Computed values

According to r2SCAN, AuAgIn (P3m1) (remark: doubtful) has a near-Fermi-level density of states (DOS, window half-width ≈ 0.4 eV) of 0.274 states/eV per atom.

At the vdW-DF3-opt2 level, Au2CuSn3 (P6322, hexagonal) (remark: doubtful: it includes the strain energy of another functional's geometry) shows a formation enthalpy of -0.12 eV atom⁻¹.

According to BEEF-vdW, RaPo3 (P4/mbm, tetragonal) (remark: doubtful) has a hole effective mass (harmonic mean over directions) of 0.371 mₑ.

According to r2SCAN, a (10-11)-oriented Pt2NiIn4 surface (R-3m, rhombohedral) (t_film = 7.2 Å) has a mean nearest-neighbour distance of 2.641 Å, a distance between the top and bottom atomic planes of the slab of 5.526 Å and a min. internuclear distance of 2.531 Å.

At the HSE12s level, In2GaP2Sb (Cm, monoclinic) shows a computed min. direct gap of 0.655 eV.

At the HISS level, a (100)-oriented YNiGe3 surface (Cmmm, orthorhombic) (t_film = 4.0 Å) (remark: doubtful) shows a near-Fermi-level density of states (DOS, window half-width ≈ 0.2 eV) of 0.452 states/eV per atom.

At the r2SCAN level, a neutral As antisite on the In site (site 1 of 2) in InGa2N2As (P3m1, trigonal) (simulation box of 48 atoms) shows a mean outward displacement of first-shell atoms from the defect site of -0.047 Å and a maximum host-atom displacement Δr_max of 0.139 Å.

At the HSE06 level, a (010)-oriented K3LaF6 surface (C2/m, monoclinic) (t_film = 13.3 Å) shows an electron affinity χ of 1.52 eV.

According to SevenNet-l3i5 (machine-learned potential), a (110)-oriented Ag3Cu surface (P4/mmm, tetragonal) (t_film = 6.0 Å) has a surface energy σ of 0.87 J/m^2.

At the HSE06 level, the (001) surface of YPdGe2 (Cmcm) (4.3 Å film) shows a computed energy band gap of 0.00 eV.

According to r2SCAN, Ti2Se (C2/m, monoclinic) has a volume of 18.2 Å³/atom. In the lab, Ti2Se (Pnnm) shows a volume of 16.46 Å³/atom (diffraction).

At the SOGGA level, a (010)-oriented InAl2As3 surface (Cc, monoclinic) (t_film = 12.3 Å) shows a computed min. direct gap of 1.377 eV.